First-principles data

TaP (P-6m2); DFT-PBEsol; average volume per atom 15.5 Å3/atom
InAu2 (Amm2, #38); DFT-PBE; average volume per atom 20.2 Å3/atom
palladium monoselenide (PdSe) (P42/m, #84); DFT-PBEsol; average volume per atom 19.5 Å3/atom; vs measured: PdSe (P42/mbc): volume 19.50 Å³/atom (153 K, diffraction)
NaSb3O9 (P6/mmm, #191), (0001) biaxial strain, ε = -2%; DFT-PBE; average volume per atom 14.3 Å3/atom
skippenite (Bi2Se2Te); DFT (LDA); average volume per atom 29.1 Å3/atom; vs measured: volume 29.43 Å³/atom (diffraction)
SnTi2Ba3O9 (Cmmm, #65), +2.4% uniaxial deformation along [100]; DFT-PBE; average volume per atom 13.7 Å3/atom
TiPb9O11 (P4, #75), (001) biaxial strain, ε = -0.75%; PBE+D3(BJ); average volume per atom 18.5 Å3/atom
SnSi4C5 (P3m1); PET-OMAD-S (machine-learned potential); average volume per atom 11.4 Å3/atom
platinum disulphide (PtS2) (P-3m1, #164), +3% uniaxial deformation along [1-100]; GFN1-xTB (tight binding); average volume per atom 16.9 Å3/atom; vs measured: unstrained PtS2 (P-3m1): volume 18.26 Å³/atom (diffraction)
ordered Sn0.2Ge0.8Te (I4/mmm, #139), pressure: 6 GPa; DFT-PBE; average volume per atom 25.6 Å3/atom
titanium(IV) oxide(B); GFN1-xTB (tight binding); average volume per atom 10.6 Å3/atom; vs measured: TiO2 (P42/mnm): volume 10.38 Å³/atom (diffraction)
Zn2MgO3 (Cm, #8); DFT (LDA); average volume per atom 11.4 Å3/atom
Ni4CaO8 (R-3m, #166); DFT-PBEsol; average volume per atom 11.7 Å3/atom
Mo6PtAl (P-4m2), -3% uniaxial strain along [100]; EAM (force field); average volume per atom 16.0 Å3/atom
NiAgPt2 (P4/mmm); EAM (force field); average volume per atom 14.1 Å3/atom
antifluorite sodium monoxide; r2SCAN+D3(BJ); average volume per atom 13.5 Å3/atom; vs measured: volume 14.25 Å³/atom (diffraction)
Al2PtTa (Pmc21, #26), -1% uniaxial deformation along [001]; DFT-PBEsol; average volume per atom 15.6 Å3/atom
hafnium(IV) silicate (HfSiO4) (Cmmm, #65), pressure: 3 GPa; DFT (LDA); average volume per atom 9.8 Å3/atom; vs measured: HfSiO4 (I41/amd) at ambient pressure: volume 10.73 Å³/atom (diffraction)
NiPtCo2Ge8 (C2/m, #12), (001) biaxial strain, ε = +1.6%; DFT-PBEsol; average volume per atom 15.7 Å3/atom
rock-salt SnAs (Fm-3m); DFT-r2SCAN; average volume per atom 23.7 Å3/atom
Mn3CdTe4 (P-3m1, #164), pressure: 4.5 GPa; optB86b-vdW; average volume per atom 22.4 Å3/atom
MoCrN2 (Cm, #8); DFT-PBEsol; average volume per atom 10.3 Å3/atom
LaAu (Cmcm); DFT-PBE; average volume per atom 27.9 Å3/atom
1T-hafnium(IV) sulfide; rev-vdW-DF2; average volume per atom 21.9 Å3/atom